Ca2HfZrSb3P in Pm by PBEsol → volume 25 Å³ per atom
fergusonite NbYO4 by HSE06 → calculated smallest direct gap 5.382 eV [lab value: optical gap 4.4 eV (at an unstated temperature, from Tauc plots of transmittance, on a single crystal)]